Experimentally, Ni2MnGa (Fm-3m) has a formation enthalpy of -119 kJ/mol (give or take 0.04, by high-temperature direct reaction calorimetry). Within PBE0, Ni2MnGa (Fm-3m) is found to have a heat of formation of -0.49 eV per atom.

Within HSE06, corrected for spin-orbit coupling, Heusler AlHfPd₂ is found to have a heat of formation of -0.94 eV per atom.

Within HSEsol, Re₂P (No. 62) is found to have a heat of formation of -0.44 eV per atom.

Experiment gives CoCr2O4 (Fd-3m) a formation enthalpy of -1430 kJ/mol (298 K, thermochemical tables). Within HSE06, cobalt(II) chromite spinel is found to have a heat of formation of -2.20 eV per atom.

Within revTPSS, chalcopyrite silver aluminum ditelluride is found to have a heat of formation of -0.26 eV per atom.

Within r²SCAN, huntite-type gadolinium ferroborate is found to have a heat of formation of -2.40 eV per atom.

CdMoTeO₆ (cadmium telluromolybdate) (No. 113) was studied in HSE06, where its heat of formation equals -1.49 eV per atom.

Pt₃Li₂B (No. 212) was studied in revPBE+D3, where its heat of formation equals -0.58 eV per atom.

MnPSe₃ (manganese selenophosphate) (No. 148) was studied in optB86b-vdW, where its heat of formation equals -0.24 eV per atom.

In experiments on NdPO4 (P21/c), the formation enthalpy is -1965 kJ/mol (monazite, powder, 298.15 K, high temperature drop solution calorimetry). NdPO₄ (neodymium(III) phosphate) (No. 14) was studied in rVV10, where its heat of formation equals -3.12 eV per atom.

Ce3Pd3Bi4 (I-43d) was studied in BLYP, where its heat of formation equals -0.78 eV per atom.

Experiment gives Tl2SeO4 (Pnma) a formation enthalpy of -151 kcal/mol (298 K). Within vdW-DF3-opt2, β-K2SO4-type thallous selenate is found to have a heat of formation of -0.89 eV per atom.

AlNaGe (No. 129) was studied in revPBE+D3, where its heat of formation equals -0.21 eV per atom.

C1b SnPtMn was studied in SCAN, where its heat of formation equals -0.60 eV per atom.

Experiment gives BaWO4 (I41/a) a formation enthalpy of -2.91 eV/atom (298 K). Within revTPSS, scheelite-type barium tungsten oxide is found to have a heat of formation of -2.61 eV per atom.

In experiments on CrOCl (Pmmn), the formation enthalpy is -139 kcal/mol. Within B3LYP, CrOCl (Pmmn) (remark: it relaxed far from the starting structure) is found to have a heat of formation of -2.02 eV per atom.

Within revPBE, L10 HgPt is found to have a heat of formation of 0.16 eV per atom.

EuK₂SiSe₅ (No. 14) was studied in optB88-vdW, where its heat of formation equals -1.16 eV per atom.

In the lab, CoSc2 (I4/mcm) shows a formation enthalpy of -80.09 kJ/mol (powder, direct synthesis calorimetry). CoSc₂ (No. 140) was studied in revPBE, where its heat of formation equals -0.24 eV per atom.

Within LAK, tetragonal Nb₅Ge₃ is found to have a heat of formation of -0.54 eV per atom.

Experiment gives UAs2 (P4/nmm) a formation enthalpy of -252 kJ/mol (298 K). Within r2SCAN0, UAs₂ (uranium diarsenide) (No. 129) is found to have a heat of formation of -1.34 eV per atom.

hexagonal FeGe (P6/mmm) was studied in PBEsol, where its heat of formation equals -0.18 eV per atom.

Experiment gives ScRh3 (Pm-3m) a formation enthalpy of -0.5358 eV/atom (powder, direct synthesis calorimetry). Within vdW-DF-cx, ScRh3 (Pm-3m) is found to have a heat of formation of -0.61 eV per atom.

In the lab, SnMnNi2 (Fm-3m) shows a formation enthalpy of -118.8 kJ/mol (298 K, direct reaction calorimetry). Heusler SnMnNi₂ was studied in PBE, where its heat of formation equals -0.15 eV per atom.